Computed values

tetragonal lithium niobium selenide Li2NbSe2 (P-4m2), +2.4% (001) biaxial strain, out-of-plane dimension fixed | r2SCAN | computed E_gap 0.0 eV
YScAlN3 (P3m1) | HSE06 | computed E_gap 1.4 eV
rock-salt CdO | r2SCAN (remark: doubtful: the gap is so narrow that the bands may be crossed or inverted) | computed E_gap 0.1 eV; vs lab value: band gap 0.8 eV (rock-salt, 298 K, indirect)
Ge5Si3 (P3m1), -1.2% uniaxial strain along [0001] | GW (G₀W₀@PBE) (remark: doubtful: the step to a band edge, which was taken from another method's bands, may not hold here) | computed E_gap 0.8 eV
cubic sodium yttrium bromide Na3YBr6 (Fm-3m), at a pressure of 2 GPa | GLLB-SC | computed E_gap 7.1 eV
tetragonal copper zinc oxide CuZnO2 (P4/nmm) | PBE | computed E_gap 0.0 eV
cubic potassium platinum iodide K2PtI6 (Fm-3m) | HSE06 | computed E_gap 1.2 eV; vs lab value: K2PtI6 (P4/mnc): optical gap 1.36 eV (powder)
hexagonal tantalum niobium nitride TaNbN2 (P-6), under biaxial strain of +3% in the (0001) plane | PBE | computed E_gap 0.0 eV
monoclinic bismuth selenide Bi2Se3 (C2/c) | HSE06@PBE | computed E_gap 1.0 eV; vs lab value: Bi2Se3 (tetradymite, R-3m): band gap 0.27 eV (298 K)
monoclinic GeSi3O8 (C2/m) | GW (G₀W₀@PBE) | computed E_gap 6.2 eV
SiGe (P3m1) | PBEsol | computed E_gap 0.3 eV; vs lab value: Si0.5Ge0.5 (alloy, amorphous): optical gap 1.43 eV (film, hydrogenated a-Si,Ge:H, about 50 at.% Ge, magnetron sputtered, Tauc plot)
tetragonal strontium hafnium zirconium oxide Sr3Hf2ZrO9 (P4/mmm), +3% (001) biaxial strain, out-of-plane dimension fixed | SCAN | computed E_gap 3.8 eV
orthorhombic cadmium zinc selenide Cd4ZnSe5 (Imm2) | PBE+D3 | computed E_gap 0.6 eV
Li3Ge (Fm-3m) | revPBE+D3(BJ) | computed E_gap 0.0 eV
InAlO3 (I4/mcm) | LDA | computed E_gap 0.7 eV
monoclinic Ga3AlAs3Sb (Cm), -0.8% uniaxial deformation along [001] | PBEsol | computed E_gap 0.4 eV
rutile TiO2 (P42/mnm) | AM05 | computed E_gap 1.8 eV; vs lab value: band gap 3.0 eV (rutile, bulk)
GeS, isolated sheet, uniaxially strained in-plane by -0.8%, normal to a shortest lattice vector | LDA | computed E_gap 1.2 eV
In4P2AsSb (P-4m2) | r2SCAN | computed E_gap 0.2 eV
tetragonal mercury aluminum telluride HgAl2Te4 (I-4) | mBJ | computed E_gap 1.6 eV
trigonal Co-Ni-Fe compound CoNi2Fe3 (P3m1) | vdW-DF-C09 | computed E_gap 0.0 eV
AuLi5Cl6 (R3) | LDA | computed E_gap 2.9 eV
orthorhombic ruthenium manganese oxide RuMnO4 (Pmmm) | PBEsol | computed E_gap 0.0 eV
skippenite (Bi2Se2Te) (R-3m) | B3LYP | computed E_gap 1.3 eV; vs lab value: Bi2Se2Te (alloy, R-3m): band gap 0.25 eV (ARPES at 10-80 K)
monoclinic GeSc2Se2Te2 (C2), C2-ordered | TPSS | computed E_gap 0.3 eV
alpha-LiAlO2, under biaxial strain of +1.2% in the (0001) plane | rSCAN | computed E_gap 7.2 eV
rhombohedral AgCrSSe (R3m), +0.5% uniaxial deformation along [0001] | LDA+U | computed E_gap 0.3 eV
BeNi (Pm-3m) | r2SCAN | computed E_gap 0.0 eV
tetragonal tantalum tungsten nitride Ta3W3N4 (P4mm), ε = +2.25% along [001], all other strain components zero | WC | computed E_gap 0.0 eV
thortveitite-type In2Ge2O7 (C2/m) | HSE06@PBE | computed E_gap 3.5 eV; vs lab value: band gap 4.43 eV
ZnSiN2 (R-3m) | PBE | computed E_gap 2.1 eV
cubic silver copper selenide Ag2Cu3Se4 (P-43m), under biaxial strain of +1.6% in the (001) plane | PBEsol+D3(BJ) | computed E_gap 0.0 eV